SnWTe4 (P2/m, No. 10) by r2SCAN => V/N 30.7 Å³ per atom
tetragonal rutile VO2, +1.2% uniaxial strain parallel to [001] by SevenNet-0 (machine-learned potential) => V/N 10.3 Å³ per atom [measured: unstrained VO2 (P42/mnm): volume 9.77 Å³/atom (diffraction)]